Calculated properties

silver plumbite (Ag₂PbO₂) (space group No. 15), -3% uniaxial strain along [100], other dimensions held | HSE06@PBE | theoretical min. direct gap 2.686 eV
Mg₃Cu₂O₅ (space group No. 166) | MACE-MPA-0 (machine-learned potential) | wavenumber of the lowest-lying optical phonon at the Brillouin zone centre (negative if imaginary) -105.7 1/cm
Sc₂ZnSnO₆ (space group No. 187) | rigid-ion Morse (force field) | average volume per atom 12.3 A^3/atom
Ti₅Nb₂NiSi₈ (space group No. 6), -1% biaxial strain in the (001) plane | GGA-PBEsol | theoretical energy gap 0.00 eV
V₂SSeTe₂ (space group No. 156), on the lattice of Mo2SSeTe2 | PBE+D3(BJ) | net spin moment 0.29 μB/atom
TaRu (space group No. 123), +2% biaxial strain in the (001) plane | DFT-LDA | density of electronic states g(E) within roughly 0.2 eV on either side of the Fermi level 1.079 states/eV per atom | average v_F 4.538 10⁵ m/s | E(ε) − E(0) 13.65 meV per atom | mean biaxial stress (tension positive) 6.199 GPa
TaNbAsP (space group No. 7) | GGA-PBE | average volume per atom 16.8 A^3/atom
indium(II) telluride (InTe) (space group No. 194), -2.4% biaxial strain in the (0001) plane | HSE06@PBE | theoretical energy gap 0.83 eV; vs experimental value: InTe (P63/mmc): band gap = 2.1 eV (film, 1 layer, scanning tunnelling spectroscopy)
spinel mercury thiochromite, -1% uniaxial strain along [001] | GGA-PBEsol | density of electronic states g(E) within roughly 0.4 eV on either side of the Fermi level 0.092 states/eV per atom | spin polarization near the Fermi level 39.80 % | largest atomic spin magnetic moment 2.652 Bohr magnetons | E(ε) − E(0) 0.356 meV per atom | axial stress under uniaxial loading (tensile positive) -0.601 GPa; vs experimental value: unstrained HgCr2S4 (Fd-3m): ordered moment = 2.71 μB (for Cr, 4.2 K)
NbMo (space group No. 221) | MACE-MPA-0 (machine-learned potential) | formation energy per atom -0.12 eV per atom
TiNbCo₆ (space group No. 123) | PET-OMat-S (machine-learned potential) | G_H 102.7 GPa | aggregate Young's modulus Y (VRH) 263.0 GPa | stiffness matrix element C11 277.3 GPa | stiffness matrix element C12 160.4 GPa | stiffness matrix element C13 160.5 GPa | stiffness matrix element C33 275.3 GPa
indium monophosphide (InP) | GW (G0W0@LDA) | theoretical energy gap 1.00 eV; vs experimental value: band gap = 1.34 eV (zincblende, 300 K)
GaBP₂ (space group No. 115), at 5 GPa | GGA-PBEsol | a 3.422 Å | unit-cell parameter c 5.075 Å | theoretical density 3.980 g cm⁻³ | average nearest-neighbor distance ⟨d_NN⟩ 2.074 Å | distance from gallium to the closest atom in its first coordination shell 2.263 Å | longest Ga–neighbour distance in the first coordination sphere 2.263 Å
chromium germanium tritelluride (CrGeTe₃), two-dimensional (2D) nanosheet, -1.2% biaxial strain in its plane | r²SCAN | largest atomic spin magnetic moment 2.954 Bohr magnetons
Ni5CuSe6 (space group R-3) | MACE-MPA-0 (machine-learned potential) | formation energy per atom -0.22 eV per atom
TaCo (space group No. 187) | LDA (VWN) | net spin moment 0.30 μB/atom
cubic potassium silicofluoride (space group No. 225) | r²SCAN | ε(0) 5.0
YScTa₂O₈ (space group No. 3), +1% biaxial strain in the (001) plane | GGA-PBEsol (remark: doubtful) | average electron effective mass 1.91 m₀
WMo2 (space group Fmmm), -1% uniaxial strain along [010] | GGA-PBE | a 3.181 Å | unit-cell edge length b 4.442 Å | unit-cell parameter c 13.49 Å | theoretical density 13.10 g cm⁻³ | average nearest-neighbor distance ⟨d_NN⟩ 2.732 Å | distance from tungsten to the closest atom in its first coordination shell 2.732 Å
Hf₂VS₄Se₂, two-dimensional (2D) nanosheet | DFT-LDA | density of electronic states g(E) within roughly 0.2 eV on either side of the Fermi level 0.506 states/eV per atom | spin polarization near the Fermi level 88.74 % | largest atomic spin magnetic moment 1.019 Bohr magnetons
Cu2GaAlO4 (space group P2/m), on the lattice of Cu2InAlO4 | GGA-PBEsol (remark: doubtful) | ε(0) 11.6
Co₂IrNiAs₂ (space group No. 189) | GGA-PBE | average volume per atom 13.2 A^3/atom
Y₂HfTiO₇ (space group No. 8) | MACE-MPA-0 (machine-learned potential) | formation energy per atom -3.51 eV per atom
BaCaTi₂O₆ (space group No. 99), -1% biaxial strain in the (001) plane | MACE-MPA-0 (machine-learned potential) | average volume per atom 13.2 A^3/atom